Simulation summary

Ag3Pt [Pm-3m]; PET-OMat-S (machine-learned potential); G_H: 35.87 GPa; Young's modulus E in the Hill approximation: 97.97 GPa; second-order elastic constant C11: 148.0 GPa; second-order elastic constant C12: 108.2 GPa; second-order elastic constant C44: 53.24 GPa; polycrystalline Poisson's ratio ν (Hill average): 0.366
ZrTaSi2 [R-3m]; PET-MAD-S 1.6 (machine-learned potential); G_H: 54.80 GPa; Young's modulus E in the Hill approximation: 145.3 GPa; second-order elastic constant C11: 213.3 GPa; second-order elastic constant C12: 78.87 GPa; second-order elastic constant C13: 122.3 GPa; second-order elastic constant C33: 177.6 GPa
VMo3N4 [P2/m]; PET-MAD-S 1.6 (machine-learned potential); G_H: 174.9 GPa; Young's modulus E in the Hill approximation: 436.0 GPa; polycrystalline Poisson's ratio ν (Hill average): 0.246; polycrystalline longitudinal sound velocity: 7.846 km/s; polycrystalline transverse sound velocity: 4.552 km/s; Debye temperature from elastic wave velocities: 705.0 K
Ni2Cu3Al3 [C2/m]; EAM (force field) (remark: doubtful: it relaxed to a cell whose proportions differ from the given one's by over 8%); G_H: 23.88 GPa; Young's modulus E in the Hill approximation: 65.42 GPa; polycrystalline Poisson's ratio ν (Hill average): 0.370; polycrystalline longitudinal sound velocity: 4.381 km/s; polycrystalline transverse sound velocity: 1.991 km/s; Debye temperature from elastic wave velocities: 281.3 K
CoCu [Fd-3m]; PET-OMat-S (machine-learned potential); G_H: 70.74 GPa; Young's modulus E in the Hill approximation: 186.3 GPa; highest zone-center phonon frequency of the computed cell: 278.9 cm⁻¹; energy per atom referenced to the R-3m atomic arrangement: -3.256 meV/atom; polycrystalline Poisson's ratio ν (Hill average): 0.316; polycrystalline longitudinal sound velocity: 5.410 km/s
Cd3HgS3Se [P3m1]; PET-OMat-S (machine-learned potential); G_H: 16.58 GPa; Young's modulus E in the Hill approximation: 44.80 GPa; second-order elastic constant C11: 73.25 GPa; second-order elastic constant C12: 41.49 GPa; second-order elastic constant C13: 35.54 GPa; second-order elastic constant C33: 80.27 GPa
RbMnH3 [Pm-3m]; DFT-PBEsol; G_H: 33.42 GPa; Young's modulus E in the Hill approximation: 80.34 GPa; maximum spin magnetic moment on a single atom: 4.087 Bohr magnetons; polycrystalline Poisson's ratio ν (Hill average): 0.202; polycrystalline longitudinal sound velocity: 4.873 km/s; polycrystalline transverse sound velocity: 2.978 km/s
CoPb3S4 [Cmmm]; SevenNet-0 (machine-learned potential) (remark: not the ground state); G_H: 20.10 GPa; Young's modulus E in the Hill approximation: 52.93 GPa; polycrystalline Poisson's ratio ν (Hill average): 0.317; polycrystalline longitudinal sound velocity: 3.239 km/s; polycrystalline transverse sound velocity: 1.677 km/s; Debye temperature from elastic wave velocities: 195.2 K
Ir3Co5 [Fmm2]; SevenNet-0 (machine-learned potential); G_H: 52.08 GPa; Young's modulus E in the Hill approximation: 145.7 GPa; polycrystalline Poisson's ratio ν (Hill average): 0.399; polycrystalline longitudinal sound velocity: 4.573 km/s; polycrystalline transverse sound velocity: 1.877 km/s; Debye temperature from elastic wave velocities: 274.5 K
HfPtS4 [P2/m]; rev-vdW-DF2; G_H: 24.23 GPa; Young's modulus E in the Hill approximation: 60.69 GPa; polycrystalline Poisson's ratio ν (Hill average): 0.252
Hg6S5Se [P3m1]; SevenNet-0 (machine-learned potential); G_H: 11.68 GPa; Young's modulus E in the Hill approximation: 32.31 GPa; second-order elastic constant C11: 63.09 GPa; second-order elastic constant C12: 41.32 GPa; second-order elastic constant C13: 34.40 GPa; second-order elastic constant C33: 70.24 GPa
ordered Hg0.5Cd0.5Te [R3m]; PET-OMat-S+D3(BJ) (machine-learned potential); G_H: 11.81 GPa; Young's modulus E in the Hill approximation: 32.22 GPa; second-order elastic constant C11: 59.69 GPa; second-order elastic constant C12: 31.53 GPa; second-order elastic constant C13: 27.16 GPa; second-order elastic constant C33: 63.57 GPa
Sb2SeTe2 [R3m]; PBE+D3(BJ); G_H: 26.35 GPa; Young's modulus E in the Hill approximation: 65.43 GPa; second-order elastic constant C11: 85.44 GPa; second-order elastic constant C12: 22.89 GPa; second-order elastic constant C13: 28.99 GPa
zinc-blende GaP [F-43m]; DFT-PBE; G_H: 50.77 GPa; Young's modulus E in the Hill approximation: 124.7 GPa; second-order elastic constant C11: 124.7 GPa; second-order elastic constant C12: 52.47 GPa; second-order elastic constant C44: 63.76 GPa [measured: shear modulus 55.3 GPa (isotropic average of measured elastic constants), Young's modulus 139 GPa (polycrystal, 298 K), C11 142 GPa (cubic, single crystal, 298 K), C12 62 GPa, C44 70.33 GPa (single crystal, 300 K)]
CsKCdSe2 [P-4m2], on the lattice of CsKMgSe2; MACE-MPA-0 (machine-learned potential); G_H: 8.72 GPa; Young's modulus E in the Hill approximation: 23.51 GPa; second-order elastic constant C11: 36.67 GPa; second-order elastic constant C12: 17.54 GPa; second-order elastic constant C13: 19.29 GPa; second-order elastic constant C33: 48.54 GPa
hexagonal diamond Sn [P63/mmc]; PET-MAD-S 1.6 (machine-learned potential); G_H: 20.07 GPa; Young's modulus E in the Hill approximation: 51.36 GPa; second-order elastic constant C11: 68.50 GPa; second-order elastic constant C12: 28.38 GPa; second-order elastic constant C13: 19.41 GPa; second-order elastic constant C33: 78.35 GPa [measured: Sn (I41/amd): shear modulus 20.8 GPa; Sn (tetragonal (white tin), I41/amd): Young's modulus 53 GPa]
Cd4Be3SeTe6 [R3m]; PET-MAD-S 1.6 (machine-learned potential); G_H: 19.34 GPa; Young's modulus E in the Hill approximation: 50.78 GPa; second-order elastic constant C11: 70.10 GPa; second-order elastic constant C12: 29.25 GPa; second-order elastic constant C13: 28.97 GPa; second-order elastic constant C33: 95.47 GPa
CGeSi14 [P-4m2]; GFN1-xTB (tight binding); G_H: 47.91 GPa; Young's modulus E in the Hill approximation: 122.6 GPa; second-order elastic constant C11: 161.0 GPa; second-order elastic constant C12: 48.11 GPa; second-order elastic constant C13: 69.44 GPa; second-order elastic constant C33: 137.6 GPa
PdVGeSi [Pm]; PET-OMat-S (machine-learned potential); G_H: 61.84 GPa; Young's modulus E in the Hill approximation: 161.2 GPa
Ga2AlN3 [P-3m1], cell parameters taken from Sc2AlN3; DFT-PBE; G_H: 68.35 GPa; Young's modulus E in the Hill approximation: 173.0 GPa; second-order elastic constant C11: 320.4 GPa; second-order elastic constant C12: 48.06 GPa; second-order elastic constant C13: -2.72 GPa
ordered In0.8Ga0.2N [R-3m]; PET-MAD-S 1.6 (machine-learned potential); G_H: 89.93 GPa; Young's modulus E in the Hill approximation: 234.0 GPa; second-order elastic constant C11: 330.5 GPa; second-order elastic constant C12: 157.8 GPa; second-order elastic constant C13: 98.37 GPa; second-order elastic constant C33: 391.0 GPa
ordered AlP0.75As0.25 [Amm2]; GFN1-xTB (tight binding); G_H: 35.64 GPa; Young's modulus E in the Hill approximation: 91.36 GPa; polycrystalline Poisson's ratio ν (Hill average): 0.282; theoretical Vickers hardness (H_v, empirical model): 5.382 GPa; polycrystalline longitudinal sound velocity: 6.625 km/s; polycrystalline transverse sound velocity: 3.652 km/s
NbW2Si6 [C222]; PET-MAD-S 1.6 (machine-learned potential); G_H: 149.9 GPa; Young's modulus E in the Hill approximation: 355.6 GPa
AuNi2 [Immm]; MACE-MPA-0 (machine-learned potential); G_H: 50.94 GPa; Young's modulus E in the Hill approximation: 138.0 GPa; polycrystalline Poisson's ratio ν (Hill average): 0.355; polycrystalline longitudinal sound velocity: 4.162 km/s; polycrystalline transverse sound velocity: 1.975 km/s; Debye temperature from elastic wave velocities: 279.1 K
Ru2NiSi6 [I4/mmm]; PET-OMat-S (machine-learned potential); G_H: 30.47 GPa; Young's modulus E in the Hill approximation: 86.10 GPa; second-order elastic constant C11: 192.4 GPa; second-order elastic constant C12: 141.5 GPa; second-order elastic constant C13: 154.8 GPa; second-order elastic constant C33: 194.9 GPa
t-hafnium(IV) oxide; PET-MAD-S 1.6+D3(BJ) (machine-learned potential); G_H: 70.09 GPa; Young's modulus E in the Hill approximation: 188.6 GPa; second-order elastic constant C11: 405.0 GPa; second-order elastic constant C12: 238.2 GPa; second-order elastic constant C13: 66.79 GPa; second-order elastic constant C33: 331.9 GPa [measured: HfO2 (P21/c): shear modulus 109.2 GPa (powder, sonic resonance at room temperature); HfO2 (monoclinic, P21/c): Young's modulus 246 GPa (ceramic, 298 K)]
Mg2RuRhNi4C2 [I4/mmm]; PET-OMat-S (machine-learned potential); G_H: 85.29 GPa; Young's modulus E in the Hill approximation: 221.4 GPa; second-order elastic constant C11: 264.1 GPa; second-order elastic constant C12: 150.2 GPa; second-order elastic constant C13: 100.6 GPa; second-order elastic constant C33: 426.9 GPa
In4TeSeS2 [P3m1]; PET-MAD-S 1.6+D3(BJ) (machine-learned potential); G_H: 14.85 GPa; Young's modulus E in the Hill approximation: 38.13 GPa; second-order elastic constant C11: 67.24 GPa; second-order elastic constant C12: 24.37 GPa; second-order elastic constant C13: 14.47 GPa; second-order elastic constant C33: 37.86 GPa
Fe4Co3 [R3]; MEAM (force field); G_H: 61.43 GPa; Young's modulus E in the Hill approximation: 167.7 GPa; second-order elastic constant C11: 321.6 GPa; second-order elastic constant C12: 179.5 GPa; second-order elastic constant C13: 130.5 GPa; second-order elastic constant C33: 342.6 GPa
ordered Ti0.5Zr0.5O2 [Cmmm], under 5 GPa; MACE-MPA-0 (machine-learned potential); G_H: 94.22 GPa; Young's modulus E in the Hill approximation: 248.2 GPa [measured: Ti0.5Zr0.5O2 (alloy, Pbcn): Young's modulus 161 GPa (impulse excitation on ceramics of several porosities)]
Co10Pt5Ni [Pm]; EAM (force field); G_H: 57.80 GPa; Young's modulus E in the Hill approximation: 159.2 GPa
hafnium(IV) silicate (HfSiO4) [Cmmm]; SevenNet-l3i5 (machine-learned potential); G_H: 127.9 GPa; Young's modulus E in the Hill approximation: 326.4 GPa; polycrystalline Poisson's ratio ν (Hill average): 0.276; polycrystalline longitudinal sound velocity: 7.550 km/s; polycrystalline transverse sound velocity: 4.203 km/s; Debye temperature from elastic wave velocities: 639.6 K [measured: HfSiO4 (I41/amd): Young's modulus 297 GPa (powder, nanoindentation)]